[DFT (LDA)] NiGe2 (Cmce): density of states within about 0.4 eV of the Fermi energy = 0.372 states/eV per atom
[revPBE+D3(BJ)] thortveitite-type In2Ge2O7 (C2/m): theoretical Eg^dir = 1.833 eV; vs experimental value: band gap 4.43 eV
[MACE-MPA-0 (machine-learned potential)] Ga3PSb2 (Imm2), with the lattice vectors of Ga3AsSb2: lowest q = 0 optical phonon frequency ν_opt (minus sign if imaginary) = 61.83 cm-1
[DFT-PBE] tantalum niobium molybdenum phosphide TaNbMo2P4 (Amm2): average volume per atom = 15.3 Å3/atom
[PBE+D3(BJ)] InGaSeTe (R3m), (0001) plane strained biaxially by +1%: out-of-plane strain ε⊥ for the (0001) orientation = -0.699 %
[PET-OMat-S (machine-learned potential)] fcc Ir: G_VRH = 214.3 GPa, VRH Young's modulus = 529.8 GPa, elastic tensor component C11 = 558.3 GPa, elastic tensor component C12 = 222.5 GPa, elastic tensor component C44 = 252.3 GPa; vs experimental value: shear modulus 209 GPa (polycrystal, 298 K), Young's modulus 530 GPa, C11 599.47 GPa (single crystal, 298 K), C12 252 GPa (0 K), C44 268.82 GPa (single crystal, 298 K)
[PET-MAD-S 1.6 (machine-learned potential)] iridium germanide Ir3Ge7 (Im-3m), uniaxially strained by -0.5% along [001]: strain energy = 0.209 meV atom⁻¹, uniaxial normal stress (compression negative) = -0.891 GPa
[EAM (force field)] Ag (R-3m), +3% uniaxial strain along [1-100]: average volume per atom = 17.3 Å3/atom; vs experimental value: unstrained Ag (Fm-3m): volume 16.87 Å³/atom (diffraction)